Computed values

Compound & Space group & Method & Volume per atom [Å³/atom] & measured \\
\hline
Ba3B6Sn2O16 & P-1 & DFT-PBE & 13 & - \\
In$_2$CS & R3m & DFT-r2SCAN & 21 & - \\
MgSnZn$_6$O$_8$ & Cm & MACE-MPA-0 (machine-learned potential) & 13 & - \\
tantalum monophosphide & I4$_1$md & MACE-MPA-0 (machine-learned potential) & 16 & - \\
Ta2O5 & Cmmm & SevenNet-0+D3(BJ) (machine-learned potential) & 14 & Ta2O5 (Pmmm): volume 12.73 Å³/atom (diffraction) \\
CaMg$_2$WO$_6$ & P2$_1$/c & MACE-MPA-0 (machine-learned potential) & 12 & - \\
MnNiAl$_2$ & P4/mmm & DFT (LDA) & 12 & - \\
InAlAsSb & P3m1 & DFT-PBE & 30 & - \\